Computed values

Calculations on ordered Hf0.5Zr0.5N (P-6m2, No. 187) (uniaxial strain ∥ [1-100]: -0.8%) with PET-OMat-S (machine-learned potential) yield a mean atomic volume of 12 Å3/atom.
With DFT-PBEsol, we obtain for Ba2YBiO6 (P4/mmm, No. 123) (P4/mmm-ordered, unlike-pair fraction 67%) a mean atomic volume of 16 Å3/atom. In experiments on Ba2YBiO6 (Fm-3m), the volume is 15.73 Å³/atom (diffraction).
Calculations on zincblende zirconium carbide with DFT-PBE yield a mean atomic volume of 17 Å3/atom. When ZrC (Fm-3m) is measured, the volume is 12.98 Å³/atom (298 K, diffraction).
With DFT-r2SCAN, we obtain for YAu3 (Pm-3m, No. 221) a mean atomic volume of 20 Å3/atom.
With WC, we obtain for Rb2KFeF6 (Fm-3m) a mean atomic volume of 17 Å3/atom. When Rb2KFeF6 (Fm-3m) is measured, the volume is 17.44 Å³/atom (293 K, diffraction).
Calculations on Sr2PbRuO6 (I4/m) with MACE-MPA-0 (machine-learned potential) yield a mean atomic volume of 14 Å3/atom.
Calculations on Ba2ZrPbO6 (I4/m, No. 87) with DFT-PBEsol yield a mean atomic volume of 15 Å3/atom.
With PET-MAD-S 1.6+D3(BJ) (machine-learned potential), we obtain for HfZrS2Se2 (P3m1) (-1.2% biaxial strain in the (0001) plane) a mean atomic volume of 24 Å3/atom.
With DFT-PBE, we obtain for ordered In0.75Ga0.25Te (I422, No. 97) (+4.5% equibiaxial strain in (001)) a mean atomic volume of 34 Å3/atom.
Calculations on calcium metatantalate (P4_2/mnm, No. 136) (+2.4% equibiaxial strain in (100)) with DFT-PBE yield a mean atomic volume of 13 Å3/atom. In the lab, unstrained CaTa2O6 (Pnma) shows a volume of 12.41 Å³/atom (diffraction).
With CHGNet 0.3.0 (machine-learned potential), we obtain for OsSbSe (P21/c) (+2.4% biaxial strain in the (001) plane) a mean atomic volume of 21 Å3/atom.
Calculations on CdZnTe2 (Pmm2) with DFT-PBE yield a mean atomic volume of 33 Å3/atom.
With PET-OMAD-S (machine-learned potential), we obtain for Mg2GeZnS4 (P4mm, No. 99) a mean atomic volume of 17 Å3/atom.
Calculations on YIn2N3 (C2/c) with DFT-PBEsol yield a mean atomic volume of 13 Å3/atom.
Calculations on Bi3SbSeTe5 (Pm, No. 6) (uniaxial strain ∥ [100]: -2.4%) with PET-MAD-S 1.6+D3(BJ) (machine-learned potential) yield a mean atomic volume of 33 Å3/atom.
With PET-OMAD-S (machine-learned potential), we obtain for Cu2TlInSe4 (I-4, No. 82) (uniaxial strain ∥ [001]: -1.2%) a mean atomic volume of 25 Å3/atom.